Simulation summary

KI, (001) slab, about 11 Å thick, with rubidium in place of the outermost potassium by HSE06@PBE → calculated minimum direct energy gap 4.801 eV
tetragonal ordered Mg0.2Zn0.8O in No. 82, (100)-oriented surface, t_film = 10.8 Å by PBEsol → calculated minimum direct energy gap 1.157 eV; vs measured: Mg0.2Zn0.8O (alloy, Fm-3m): smallest direct gap 4.73 eV (film, abstract says band gap)
zinc blende InP by HSE06@PBE → calculated minimum direct energy gap 1.363 eV; vs measured: band gap 1.34 eV (zinc blende, 300 K)
orthorhombic In2PBr in No. 31, freestanding sheet, 1-layer by HSE06@PBE → calculated minimum direct energy gap 1.388 eV
rhombohedral BiGaO3 in No. 161, (11-20)-oriented surface, t_film = 5.5 Å by r2SCAN+rVV10 → calculated minimum direct energy gap 2.860 eV
BiSbSTe2 in Cm, (010) surface, 8.4 Å film by PBEsol → calculated minimum direct energy gap 0.590 eV
hexagonal La2O3, (0001)-oriented surface, t_film = 18.5 Å by LDA → calculated minimum direct energy gap 3.917 eV; vs measured: La2O3 (C-form, Ia-3): optical gap 5.6 eV (film, onset of strong absorption, UV absorption edge)
zinc blende AlP in No. 216, (110)-oriented surface, t_film = 9.7 Å by GLLB-SC → calculated minimum direct energy gap 2.470 eV; vs measured: bulk AlP (zincblende, F-43m): smallest direct gap 3.62 eV (300 K, excitonic gap, photoluminescence)
hexagonal MoSeTe in No. 186 by PBE0 → calculated minimum direct energy gap 2.284 eV
monoclinic ordered Ge0.5Si0.5P in No. 8, freestanding sheet, 1-layer by PBE0@PBE → calculated minimum direct energy gap 3.187 eV
Pb4SnSe5 in R-3m, (11-20) surface, 6.6 Å film by LDA (remark: doubtful: the gap is so narrow that the bands may be crossed or inverted) → calculated minimum direct energy gap 0.137 eV
SrHBr in P4/nmm, (100) surface, 6.3 Å film by HSE06@PBE → calculated minimum direct energy gap 4.764 eV
monoclinic LaTaO4, (001)-oriented surface, t_film = 7.6 Å by revPBE → calculated minimum direct energy gap 4.142 eV
cubic Rb2Se by PBE0@PBE → calculated minimum direct energy gap 3.690 eV
rhombohedral In4NP2As in No. 160, (11-20)-oriented surface, t_film = 8.1 Å by RPBE → calculated minimum direct energy gap 0.934 eV
monoclinic ordered In0.5Ga0.25Al0.25N in No. 8, (010)-oriented surface, t_film = 6.7 Å by AM05 → calculated minimum direct energy gap 1.110 eV